Calculated properties

| Formula | Space group | System | Theory | Result | expt. |
|---|---|---|---|---|---|
| Mg₂CdZnO₄ | P3m1 | ε_biax = +2.4% in the (0001) plane, all other strains zero | GW (G0W0@r2SCAN) | calculated direct band gap 2.290 eV | - |
| BiAs₂GaSe₂Te₄ | Pm | - | DFT-HSE06 | calculated direct band gap 0.365 eV | - |
| MgZn₂O₃ | I-4m2 | (110) plane strained biaxially by +2% | DFT-r2SCAN | calculated direct band gap 1.852 eV | MgZn2O3 (alloy, P63mc): band gap 3.99 eV (film, optical transmission) |
| Ag₃SO₄F | P-43m | - | DD-RSH-CAM | calculated direct band gap 5.766 eV | - |
| HfSi₂O₆ | C2 | - | DFT-r2SCAN | calculated direct band gap 6.032 eV | - |
| monoclinic fergusonite LuNbO₄ | - | - | HISS | calculated direct band gap 6.262 eV; harmonic average of the effective mass of holes over crystal directions 1.635 m₀ | - |
| YTeF | P6₃/mmc | - | TPSSh | calculated direct band gap 1.669 eV | - |
| MgBi₂O₄ | C2/m | - | DFT-PBEsol | calculated direct band gap 2.032 eV | - |
| TeSe₃O | P1 | - | DD-r2SCANH | calculated direct band gap 1.893 eV | - |
| ZnHfN2 | I41/amd | - | RS-DDH | calculated direct band gap 2.591 eV; median energy of optical excitations 6.243 eV | - |
| ordered CaS₀.₂₅Se₀.₇₅ | R-3m | - | revPBE0 | calculated direct band gap 4.786 eV | - |
| R-Nb₂O₅ | C2/m | - | DFT-HSE06 | calculated direct band gap 4.507 eV; harmonic average of the effective mass of holes over crystal directions 1.875 m₀ | Nb2O5 (orthorhombic T-phase, Pbam): band gap 3.42 eV (powder, UV-vis spectroscopy) |